{"compound": "Y6Zn5Al", "space_group": "Cmmm", "method": "PET-OMAD-S (machine-learned potential)", "atomic volume [Å³/atom]": 22.0}
{"compound": "tetragonal Al4AgCu3Pt2Rh2Ti4", "space_group": "I-42m", "method": "r2SCAN meta-GGA", "atomic volume [Å³/atom]": 14.4}
{"compound": "tetragonal InPd2Y2", "space_group": "P4/mbm", "method": "PET-OMAD-S (machine-learned potential)", "atomic volume [Å³/atom]": 21.3}
{"compound": "tetragonal Ti6O2N", "space_group": "P4_2/mnm", "method": "HSE12s", "atomic volume [Å³/atom]": 11.9}
{"compound": "tetragonal Co2IrTa2", "space_group": "P4/mbm", "method": "r2SCAN meta-GGA", "atomic volume [Å³/atom]": 13.8}
{"compound": "monoclinic Co3Ge4", "space_group": "C2/m", "method": "HSE06 hybrid DFT", "atomic volume [Å³/atom]": 13.6}
{"compound": "orthorhombic Y2CaSe4", "space_group": "Imma", "method": "HSE06 hybrid DFT", "atomic volume [Å³/atom]": 28.4}
{"compound": "Co3Pd2Ni3", "space_group": "Pmmm", "method": "GGA-PBEsol", "atomic volume [Å³/atom]": 11.6}
{"compound": "monoclinic Ce4N2Se3", "space_group": "C2/c", "method": "GGA-PBEsol", "atomic volume [Å³/atom]": 22.1}
{"compound": "WCu5PtNi", "space_group": "I4mm", "method": "EAM (force field)", "remark": "doubtful: it relaxed to a cell whose proportions differ from the given one's by over 8%", "atomic volume [Å³/atom]": 12.5}
{"compound": "trigonal MnSeTe", "space_group": "P3m1", "method": "DFT-LDA", "atomic volume [Å³/atom]": 20.4}
{"compound": "orthorhombic Sn3Si3N8", "space_group": "Imm2", "method": "r2SCAN meta-GGA", "atomic volume [Å³/atom]": 10.7}
{"compound": "orthorhombic PtFeO3", "space_group": "Cmmm", "method": "r2SCAN meta-GGA", "atomic volume [Å³/atom]": 10.9}
{"compound": "tetragonal RuWV", "space_group": "P4/nmm", "method": "GGA-PBEsol", "atomic volume [Å³/atom]": 14.1}
{"compound": "orthorhombic SbPS3", "space_group": "Pmn2_1", "method": "rev-vdW-DF2", "atomic volume [Å³/atom]": 22.6}
{"compound": "hexagonal SrTe", "space_group": "P6_3/mmc", "method": "HSE06 hybrid DFT", "atomic volume [Å³/atom]": 38.0}
{"compound": "monoclinic Zr2Hf2S7Se", "space_group": "Cm", "method": "PET-OMAD-S+D3(BJ) (machine-learned potential)", "atomic volume [Å³/atom]": 20.7}
{"compound": "stannite SnHgCu2S4", "method": "MACE-MPA-0 (machine-learned potential)", "atomic volume [Å³/atom]": 22.0}
{"compound": "orthorhombic IrRbCsClBr5", "space_group": "Imm2", "method": "PET-OMat-S (machine-learned potential)", "atomic volume [Å³/atom]": 34.9}
{"compound": "tetragonal Zn2Co5Mn", "space_group": "I4/mmm", "method": "r2SCAN meta-GGA", "atomic volume [Å³/atom]": 11.6}
{"compound": "cubic PtMn3", "space_group": "Pm-3m", "method": "r2SCAN meta-GGA", "remark": "doubtful", "atomic volume [Å³/atom]": 15.2}
{"compound": "rhombohedral NiRhV3Ta3", "space_group": "R3", "method": "HSE06 hybrid DFT", "atomic volume [Å³/atom]": 14.7}
{"compound": "rhombohedral Sn2Sc3LaSr2O12", "space_group": "R3", "method": "HSE06 hybrid DFT", "atomic volume [Å³/atom]": 13.1}
{"compound": "orthorhombic Ni3Cu2Ti", "space_group": "Imm2", "method": "HSE06 hybrid DFT", "atomic volume [Å³/atom]": 11.9}
{"compound": "cubic AlSr3O", "space_group": "Pm-3m", "method": "PBEsol+D3", "atomic volume [Å³/atom]": 26.4}
{"compound": "tetragonal Ni2IrTiGe2", "space_group": "P4mm", "method": "HSE06 hybrid DFT", "atomic volume [Å³/atom]": 13.4}
{"compound": "monoclinic SnLi2S3", "space_group": "Cc", "method": "HSE06 hybrid DFT", "atomic volume [Å³/atom]": 22.1, "experiment": "SnLi2S3 (C2/c): volume = 18.06 Å³/atom (296 K, diffraction)"}
{"compound": "orthorhombic Y4LaP5", "space_group": "Immm", "method": "SevenNet-0 (machine-learned potential)", "atomic volume [Å³/atom]": 23.8}
{"compound": "orthorhombic BSe", "space_group": "Fmm2", "method": "HSE06+D3", "atomic volume [Å³/atom]": 16.6}
{"compound": "orthorhombic KCsTe3", "space_group": "Cmc2_1", "method": "r2SCAN meta-GGA", "atomic volume [Å³/atom]": 42.8}
{"compound": "BaAg4Zn4", "space_group": "I4/m", "method": "r2SCAN meta-GGA", "atomic volume [Å³/atom]": 21.2}
{"compound": "tetragonal Hg3CdSe4", "space_group": "I-42m", "method": "GGA-PBEsol", "atomic volume [Å³/atom]": 28.8}